Calculated properties

DFT (LDA) predicts that a two-dimensional (2D) nanosheet of antimony tribromide (space group R-3, #148) (4 monolayers) has an ionization energy of 6.97 eV. DFT-PBEsol gives Rh2O3(II)-type indium oxide (100) (film thickness 16.0 Å) an ionization energy of 5.92 eV. Measurements on In2O3 (Ia-3) find an ionisation energy of 8.15 eV. HSE06@PBE gives the (100) surface of SiGe5 (space group I-4m2) (8.0 Å film, hydrogen-capped) an ionization energy of 4.79 eV. DFT-PBE predicts that rutile titanium dioxide (101) (space group P4$_{2}$/mnm, #136) (film thickness 10.0 Å) has an ionization energy of 6.73 eV. In experiments on TiO2 (P42/mnm), the ionisation energy is 7.36 eV (single crystal, (001) face, photoelectron spectroscopy). WC gives chalcopyrite silver indium telluride (110) (film thickness 4.5 Å) an ionization energy of 5.50 eV. DFT-PBE gives a neutral Sn vacancy (next to 4 S and 2 Se) in a sheet of SnSSe (periodic cell with 27 atoms) (remark: doubtful) an ionization energy of 6.20 eV. DFT-PBE predicts that NbNO (110) (space group I4$_{1}$md, #109) (film thickness 8.4 Å) has an ionization energy of 6.28 eV. DFT (LDA) predicts that a sheet of 1T-HfS2 (space group P-3m1) (3 layers) has an ionization energy of 6.46 eV.